Computed values

MoO₈SnY₂ in No. 82 by AM05 → calculated band-gap energy 2.58 eV
BaInRhSn in No. 160 by TM → N(E) within ~0.2 eV of E_F 0.698 states/eV per atom, average v_F 4.247 10⁵ m/s
GaNY₃ in No. 221 by DFT (PBEsol) → ΔH_f -1.08 eV atom⁻¹
MoSi2-type AlAu₂ by DFT (PBEsol) → min. optical phonon freq. at Γ (imag. as negative) 91.97 cm-1
ordered LaAu₂Zn₁.₅Cd₀.₅ in No. 21 by MACE-MPA-0 (machine-learned potential) → mean atomic volume 21.9 Å^3/atom
AsBIn₃Sb₃ in No. 160 by MACE-MPA-0 (machine-learned potential) → mean atomic volume 30.1 Å^3/atom
Mn2IrB2 in Cmmm by optB88-vdW → N(E) within ~0.2 eV of E_F 0.830 states/eV per atom, spin polarization P close to the Fermi level 6.76 %, largest local magnetic moment (spin contribution) 2.401 μB
Cd₃N₂ in No. 12, on the lattice of Ca3N2 by DFT (PBEsol) (remark: without LO-TO splitting) → maximum zone-center phonon frequency (no LO-TO splitting) 502 cm-1
AlS₄W in No. 65 by hybrid DFT (HSE06) → N(E) within ~0.2 eV of E_F 0.437 states/eV per atom
PtS₂Se₂Ti in No. 164, at 6 GPa by HSE06+D3(BJ) → mean atomic volume 17.2 Å^3/atom
CaO₈P₂Sn in No. 12 by DFT (PBEsol) → ΔH_f -2.41 eV atom⁻¹
ordered Rb₀.₅Na₀.₂₅K₀.₂₅H in No. 65 by DFT (LDA) (remark: doubtful) → electron effective mass 0.47 m_0
TiPt2 in Cmcm by MACE-MPA-0 (machine-learned potential) → ΔH_f -0.88 eV atom⁻¹
2H-AgInO₂ in No. 194 by MACE-MPA-0 (machine-learned potential) → mean atomic volume 15.6 Å^3/atom [expt.: AgInO2 (R-3m): volume = 14.63 Å³/atom (diffraction)]
CMo2 in P-3m1, +1.5% biaxial strain in the (10-10) plane by AM05 (remark: without LO-TO splitting) → maximum zone-center phonon frequency (no LO-TO splitting) 633 cm-1
As₂NiSrV in No. 119 by PBEsol+U → mean atomic volume 19.0 Å^3/atom
GaMnPtRh in No. 216 by DFT (r2SCAN) → N(E) within ~0.2 eV of E_F 0.285 states/eV per atom, average v_F 6.866 10⁵ m/s, spin polarization P close to the Fermi level 38.92 %, largest local magnetic moment (spin contribution) 4.035 μB
Co₂MoNb₂Ta in No. 42 by SevenNet-l3i5 (machine-learned potential) → min. optical phonon freq. at Γ (imag. as negative) 75.26 cm-1
ordered LaP₀.₅As₀.₅ in No. 166 by DFT (PBEsol) → C33 115.0 GPa, C44 60.30 GPa, ν_VRH 0.253, polycrystalline longitudinal elastic wave velocity v_l 4.805 km s⁻¹, isotropic aggregate V_S 2.764 km s⁻¹, elastic-constant Debye temperature T_D 302.4 K
In2S3 in C2/c by hybrid DFT (HSE06) → calculated minimum direct band gap 1.612 eV [expt.: In2S3 (β, tetragonal, spinel type, I41/amd): smallest direct gap = 2.03 eV]
ordered Mg₀.₅Cd₀.₅Te in No. 26 by DFT (r2SCAN) → length of lattice vector a 4.610 Å, b-axis lattice constant 7.957 Å, lattice constant c 7.532 Å, density 4.712 g/cm^3, mean nearest-neighbor separation 2.808 Å
Zn3Se2Te in P3m1 by PBEsol+D3 → electron effective mass 0.10 m_0
MnCo2Ge in Fm-3m by DFT (PBEsol) (remark: without LO-TO splitting) → maximum zone-center phonon frequency (no LO-TO splitting) 277 cm-1
NaO₈ScW₂ in No. 82 by PET-OMAD-S (machine-learned potential) → min. optical phonon freq. at Γ (imag. as negative) 72.70 cm-1
AlH₃Na₃Sb₃Sc₂ in No. 146 by DFT (r2SCAN) (remark: doubtful) → low-frequency dielectric constant 20.3
Pd, -0.8% biaxial strain in the (110) plane by GFN1-xTB (tight binding) → energy relative to the unstrained structure 0.257 meV atom⁻¹, mean in-plane normal stress in the tension-positive convention -0.671 GPa
ordered Mg₀.₂₅Hg₀.₇₅Se₀.₂₅Te₀.₇₅ in No. 160, +0.8% biaxial strain in the (0001) plane by HISS → calculated band-gap energy 0.51 eV
BPt₂ in No. 58 by DFT (LDA) → N(E) within ~0.4 eV of E_F 0.314 states/eV per atom
As₂GaIn₅Sb₄ in No. 8 by HISS+SOC → mean atomic volume 31.0 Å^3/atom
Al₅As₅GaSb in No. 156, -3% biaxial strain in the (0001) plane by DFT (PBEsol) → min. optical phonon freq. at Γ (imag. as negative) 35.11 cm-1
ordered Sc₀.₇₅Ga₀.₂₅N in No. 12 by LC-ωPBE → calculated band-gap energy 6.50 eV
rutile O₂Sn in No. 136, -3% uniaxial strain along [001] by DFT (r2SCAN) (remark: without LO-TO splitting) → maximum zone-center phonon frequency (no LO-TO splitting) 772 cm-1 [expt.: unstrained O2Sn (rutile, P42/mnm): highest zone-centre phonon = 779.5 cm⁻¹ (powder, 80 K, Raman spectroscopy)]